DFT results

We ran PBEsol on a Zr atom occupying a Hf lattice site (Zr(Hf)) in trigonal HfTi2N3 (space group P-3m1, trigonal) (dopant: Zr, 25%) (remark: doubtful: the k-mesh, or the interpolation on it, may be too coarse) and found that its near-Fermi-level density of states (DOS, window half-width ≈ 0.4 eV) is 0.382 states/eV per atom.
When orthorhombic aurous bromide (space group Fddd, orthorhombic) (ε_biaxial = +2%, strain plane (110)) is calculated with PBE+D3(BJ), the computed largest gap near E_F is 1.944 eV and the computed HOMO-LUMO energy gap ΔE_HL is 1.944 eV.
We ran PBE on Hg at a substitutional site (Hg(In)) in cubic indium metal (space group Im-3m, cubic) (1 out of 32) and found that its cell parameter a is 3.813 Å, its average distance from the impurity site to the 8 nearest atoms is 3.249 Å and its change in average atomic volume is -0.360 %.
When monoclinic PdCo3Ni3AgIn4 (space group Pm, monoclinic) is calculated with PBEsol (remark: doubtful: it includes the strain energy of another functional's geometry), the formation energy is 0.1 eV atom⁻¹.
When Sb substituting for Zr in HfZr2S6 (space group C2/m) (25% Sb) is calculated with PBE+D3(BJ), the cell parameter a is 13.09 Å, the b-axis lattice constant is 3.648 Å, the lattice constant c is 8.513 Å, the average distance from the impurity site to the 6 nearest atoms is 2.591 Å and the change in average atomic volume is 1.474 %.
When trigonal In3GaSe2S2 (space group P3m1, trigonal) is calculated with HSE06@PBE, the computed largest gap near E_F is 1.073 eV and the computed HOMO-LUMO energy gap ΔE_HL is 1.073 eV.
We ran PBEsol on neutral O in an interstitial position (O(i)) in delta-titanium(III) nitride (32-atom simulation cell) and found that its near-Fermi-level density of states (DOS, window half-width ≈ 0.4 eV) is 0.412 states/eV per atom.
When a (001) film of MnSe (about 8 Å thick) is calculated with LDA (remark: not the ground state), the net magnetization is 2.3 μB/atom.
We ran RPBE on rhombohedral TiAl3O6 (space group R3, rhombohedral) and found that its net magnetization is 0.1 μB/atom.
When the (110) facet of orthorhombic titanium monoaluminide (space group Pmmm, orthorhombic) (film thickness 4.7 Å) is calculated with PBEsol, the near-Fermi-level density of states (DOS, window half-width ≈ 0.2 eV) is 1.333 states/eV per atom.
When a N atom occupying an O lattice site (N(O)) (site 3 of 4) in monoclinic lithium zinc orthogermanate (space group Pc, monoclinic) (dopant: N, 12.5%) is calculated with mBJ, the total spin moment per cell is 1 Bohr magnetons and the maximum site-projected spin moment is 0.588 Bohr magnetons.
We ran r²SCAN on the (110) surface of SrHf5 (space group P2/m) (8.3 Å film) and found that its E_surf is 1.2 J/m².
We ran PBE0@PBE on the (010) facet of sinoite (disilicon dinitride oxide) (film thickness 11.0 Å) and found that its computed E_gap is 5.4 eV.
We ran PBE on Se substituting for N in a sheet of BN (1 in 16) and found that its computed largest gap near E_F is 2.764 eV and its computed HOMO-LUMO energy gap ΔE_HL is 0.468 eV.
We ran PBEsol on the (100) facet of tetragonal CoPtNi (space group P4/nmm, tetragonal) (film thickness 6.6 Å) and found that its WF is 4.8 eV.
When TiO2 (space group P3221) is calculated with HSE06, the computed E_gap is 5.1 eV. Experiment gives TiO2 (phase not stated) a band gap of 3.03 eV (0 K, direct).
We ran PBEsol on the (001) facet of face-centered cubic lanthanum metal (film thickness 10.2 Å) and found that its near-Fermi-level density of states (DOS, window half-width ≈ 0.2 eV) is 1.975 states/eV per atom.
When orthorhombic Cd3ZnS2Te2 (space group Cmm2, orthorhombic) is calculated with PBE0@PBE, the computed largest gap near E_F is 1.949 eV and the computed HOMO-LUMO energy gap ΔE_HL is 1.949 eV.
When a Mn atom occupying a Mg lattice site (Mn(Mg)) (site 3 of 3) in monoclinic Mg5Se2Te3 (space group C2/m, monoclinic) (1 out of 15) is calculated with SevenNet-0 (machine-learned potential), the substitution energy is 1.5 eV.
When the (010) facet of monoclinic Si4C3Ge (space group Cm, monoclinic) (film thickness 6.4 Å) is calculated with r²SCAN, the computed smallest direct gap is 1.306 eV.
We ran PBE on orthorhombic TaW (space group Cmmm, orthorhombic) and found that its cell parameter a is 3.238 Å, its b-axis lattice constant is 4.624 Å, its lattice constant c is 4.539 Å, its volumetric mass density is 17.83 g/cm3, its mean nearest-neighbour (NN) spacing is 2.788 Å and its minimum atomic pair distance r_min is 2.788 Å.
We ran PBE+D3 on a Sb atom occupying a Ge lattice site (Sb(Ge)) in orthorhombic GeCu2O4 (space group Fddd, orthorhombic) (1 out of 4) and found that its near-Fermi-level density of states (DOS, window half-width ≈ 0.4 eV) is 0.479 states/eV per atom.
When a neutral S-on-Mo antisite (site 2 of 2) in WMo3S6Se2 (space group P-6m2) (36-atom cell, from the pure elements) is calculated with PBE (remark: doubtful: it includes the strain energy of another functional's geometry), the energy of formation is 6.1 eV.
When the (110) facet of alpha-thorium disilicide (film thickness 5.8 Å) is calculated with r2SCAN+SOC, the near-Fermi-level density of states (DOS, window half-width ≈ 0.2 eV) is 0.531 states/eV per atom.
We ran PET-OMat-S (machine-learned potential) on monoclinic HgZn7Te8 (space group Pm, monoclinic) and found that its formation energy is -0.4 eV atom⁻¹.
When the (10-10) facet of wurtzite indium monophosphide (film thickness 3.6 Å) is calculated with HSE06@PBE, the ionisation energy is 5.7 eV. Experimentally, InP (F-43m) has an ionisation energy of 5.7 eV (photoemission threshold).
We ran rev-vdW-DF2 on a 2D sheet of trigonal CrSeTe (space group P3m1, trigonal) (1-layer) and found that its formation energy is -0.2 eV atom⁻¹.
When the (11-20) facet of trigonal trimagnesium diphosphide (space group P-3m1, trigonal) (film thickness 12.4 Å) is calculated with PBE, the ionisation energy is 4.3 eV.
When KTaO3 (space group R-3) is calculated with BLYP, the formation energy is -2.9 eV atom⁻¹. Experiment gives KTaO3 (perovskite, Pm-3m) a formation enthalpy of -1408 kJ/mol (powder, calorimetry).
We ran PBE+D3 on the (11-20) facet of rhombohedral CdZnSeTe (space group R3m, rhombohedral) (film thickness 6.6 Å) and found that its ionisation energy is 5.3 eV.
We ran PET-MAD-S 1.6 (machine-learned potential) on monoclinic Ta2TiVSi8 (space group Cm, monoclinic) and found that its bulk modulus K is 149 GPa.
When a sheet of TiSnSe4 (space group P2/m) (1 layer) is calculated with optB88-vdW, the near-Fermi-level density of states (DOS, window half-width ≈ 0.2 eV) is 0.240 states/eV per atom.